Calculated properties

Task: estimate the GFN1-xTB (tight binding) result for the bismuth selenide Bi$_3$Se$_4$ in R$\bar{3}$m, no. 166 (uniaxial strain ∥ [0001]: +1%) (remark: doubtful: it relaxed to a cell whose proportions differ from the given one's by over 8%).
Answer: volume 26 Å³ per atom
Experimentally, unstrained Bi3Se4 (R-3m) has a volume of 29.67 Å³/atom (diffraction).

Q: What does HISS give for TaRuPd$_4$ intermetallic in F$\bar{4}$3m, no. 216?
A: The volume is 16 Å³ per atom.

Task: estimate the PBEsol result for the lead tin mercury telluride Pb$_3$Sn$_2$HgTe$_6$ in C2/m, no. 12.
Answer: volume 31 Å³ per atom

Q: What does PBEsol give for beta-TaNO (under 15 GPa pressure)?
A: The volume is 10 Å³ per atom.
Experiment gives TaNO (P21/c) at ambient pressure a volume of 10.66 Å³/atom (diffraction).

Q: What does PET-OMat-S (machine-learned potential) give for the vanadium palladium silicide V$_2$PdSi$_2$ in P4/mbm, no. 127 ((001) plane strained biaxially by -2.25%)?
A: The volume is 13 Å³ per atom.

Q: What does HSE06 give for the cesium potassium rubidium telluride Cs$_2$KRbTe$_6$ in Cm, no. 8?
A: The volume is 44 Å³ per atom.

Q: What does MACE-MPA-0 (machine-learned potential) give for Sc$_4$HfNi$_5$ intermetallic in P4/mmm, no. 123?
A: The volume is 16 Å³ per atom.

Task: estimate the HSE06 result for the gold indium selenide AuInSe$_2$ in R$\bar{3}$m, no. 166.
Answer: volume 28 Å³ per atom